Simulation summary

When a free-standing 2D crystal of rhombohedral BiSbSe3 [R3m] (1 layer) is calculated with HSE06, the computed smallest valence-to-conduction band gap at the same k-point is 1.492 eV.
We ran rev-vdW-DF2 on a free-standing 2D crystal of 2H-MoTe2 (2 layers) and found that its computed smallest valence-to-conduction band gap at the same k-point is 1.000 eV. As measured, bulk MoTe2 (P63/mmc) has a smallest direct gap of 1.06 eV (spectroscopic ellipsometry).
When a high-pressure rhombohedral KO3Cl(11-20) slab (8.6 Å film) is calculated with HSE06@PBE, the computed smallest valence-to-conduction band gap at the same k-point is 7.018 eV. In experiments on bulk KO3Cl (P21/m), the band gap is 8.0 eV (reflection and photoemission yield spectra).
We ran GGA-PBEsol on a (11-20)-oriented film of ZnCdS2 (about 8 Å thick (on the ordered crystal's own axes), with Se for the outermost S) and found that its computed smallest valence-to-conduction band gap at the same k-point is 2.115 eV.